Computed values

At the LDA level, AlB (R-3m, No. 166) shows an average volume per atom of 10 Å^3/atom. At the HSE06 level, MgSc3FeCo (I4/mmm, No. 139) (remark: doubtful: the cells may be in different spin or electronic states, so their differences needn't come from the stated change) shows an average volume per atom of 18 Å^3/atom. At the PET-OMAD-S (machine-learned potential) level, Ge3Si (P-4m2, No. 115) (ε_[001] = -1.5%, uniaxial) shows an average volume per atom of 22 Å^3/atom. At the r²SCAN+rVV10 level, InB4PSb4 (I-4) shows an average volume per atom of 19 Å^3/atom. According to PBEsol, Au (Fm-3m) (-3% biaxial strain in the (111) plane) has an average volume per atom of 17 Å^3/atom. Experiment gives unstrained Au (Fm-3m) a volume of 16.96 Å³/atom (diffraction). According to r²SCAN, orthorhombic barium disilicide (Pnma, No. 62) (ε_[001] = +1.5%, uniaxial) has an average volume per atom of 30 Å^3/atom. Experiment gives unstrained BaSi2 (Pnma) a volume of 29.03 Å³/atom (diffraction). At the SCAN level, Cu2AsTe (P-6m2, No. 187) shows an average volume per atom of 18 Å^3/atom. According to PBEsol, In2Ga2S5Se (C2, No. 5) has an average volume per atom of 20 Å^3/atom.